- YScCTe [P63mc], (11-20) surface, 5.5 Å film: DFT (r2SCAN) calculated band gap 0.62 eV
- CoNi3Cu2(110) slab [P4mm], 5.2 Å film: DFT (r2SCAN) calculated band gap 0.00 eV
- B2 VTc(110) slab, 10.6 Å film: HSE12s calculated band gap 0.00 eV
- ZrRuFeSn(110) slab [F-43m], 11.1 Å film: PBEsol+DMFT calculated band gap 0.00 eV
- HfTiSi2O8(010) slab [Immm], 9.4 Å film: HISS calculated band gap 3.27 eV
- In2Ga4Te5Se [Cm]: HSE06+D3(BJ) calculated band gap 1.54 eV
- AuSn4Sb3 [Pmn21]: DFT-PBEsol calculated band gap 0.00 eV
- AgZn4 [I4/mmm]: DFT (r2SCAN) calculated band gap 0.00 eV
- Ba3SrO3 [R3m]: AM05 calculated band gap 0.29 eV
- CaLaS2(110) slab [P4/mmm], 14.3 Å film: hybrid DFT (HSE06) calculated band gap 0.00 eV
- Ta2Ge [I4/mcm]: HISS calculated band gap 0.00 eV; vs experiment: Ta2Ge (phase not stated): band gap 0 eV (a metal, no gap)
- TiS2 [C2/m], ultrathin sheet, 3 layers: r²SCAN+D3(BJ) calculated band gap 0.16 eV; vs experiment: TiS2 (P-3m1): band gap 1.0 eV (film, 1 layer, ARPES)
- KScTeS [C2/m]: DFT (r2SCAN) calculated band gap 1.06 eV
- CdSnGe2O6(010) slab [C2/c], 10.0 Å film: BLYP calculated band gap 1.42 eV
- Pt8PdAl2(001) slab [C2/m], 5.9 Å film: hybrid DFT (HSE06) calculated band gap 0.00 eV
- Mg2AgInSe4 [Cm]: DFT (r2SCAN) calculated band gap 0.59 eV
- RbIO2F2(100) slab [Pca21], 4.2 Å film: DFT-PBEsol calculated band gap 4.08 eV
- Pd5Au(010) slab [Cmmm], 11.7 Å film: DFT (r2SCAN) calculated band gap 0.00 eV
- Sc4IrCo2 [R-3m]: hybrid DFT (HSE06) calculated band gap 0.00 eV
- Ta4Ru5Zn(110) slab [P4/mmm], 6.7 Å film: hybrid DFT (HSE06) calculated band gap 0.00 eV
- WPt2Ge3 [Pmc21], (110) surface, 10.1 Å film: HSE12s calculated band gap 0.00 eV
- LaIr2GeP [P4/nmm]: MS0 calculated band gap 0.00 eV
- BaMnRhP2(100) slab [I-4m2], 5.9 Å film: DFT-PBEsol calculated band gap 0.00 eV
- ZrTiO4 [Pmc21]: revPBE0 calculated band gap 5.15 eV; vs experiment: ZrTiO4 (alloy, Pbcn): band gap 3.65 eV (diffuse reflectance at room temperature)